Simulation summary

Compound, Symmetry, observed, Functional, Bulk modulus B [GPa]
Al2C2HfNb3, "P6_3/mmc, no. 194", -, r2SCAN, 177
ZrAuAl2, P4/mmm, -, r2SCAN, 128
CuHfNaSe3, "Pnma, no. 62", -, r2SCAN+rVV10, 43
Co4Ga11Zn, "P2/m, no. 10", -, r2SCAN+rVV10, 118
AlAu2Ti, "Fm-3m, no. 225", -, PBEsol, 158
Au8Sc7NbS16, C2/m, -, r2SCAN, 71
epsilon-bismuth sesquioxide, -, "Bi2O3 (alpha, monoclinic, P21/c): bulk modulus = 85.4 GPa (powder, 300 K, high-pressure synchrotron XRD)", r2SCAN, 28
Sb5Se8, "F-43m, no. 216", -, r2SCAN+rVV10, 32
As2Be2Mg, "P-3m1, no. 164", -, r2SCAN, 82
YVO3, Pnma, -, r2SCAN, 199
Ba2S4Th, "Pbam, no. 55", -, r2SCAN, 48
Ga3Pd2Sr, "Cmcm, no. 63", -, r2SCAN, 85
NbO12Y5Zr, "P1, no. 1", -, r2SCAN, 161
HfRhGa2, Cmcm, -, r2SCAN, 159
Fe4O5, "Cmcm, no. 63", "bulk modulus = 201 GPa (high-pressure Fe4O5, powder, 300 K, synchrotron XRD in diamond-anvil cell)", r2SCAN+U, 189
orthorhombic germanium(II) selenide, -, bulk modulus = 37.9 GPa, r2SCAN+rVV10, 29
orthorhombic lithium gallium diselenide, -, -, r2SCAN, 39
Lu3C2Sb, P63/mmc, -, r2SCAN, 97
Ca24Mg7O32Sn, "Fmmm, no. 69", -, r2SCAN, 122
Ti3Ge2, P4/mbm, -, r2SCAN, 138
Li4C3, C2/m, -, r2SCAN, 63
OSc3Zr, "Cm, no. 8", -, r2SCAN+rVV10, 92
CdHSbSr, "P3m1, no. 156", -, r2SCAN+rVV10, 43
In3Ni, "Pnma, no. 62", -, r2SCAN+rVV10, 83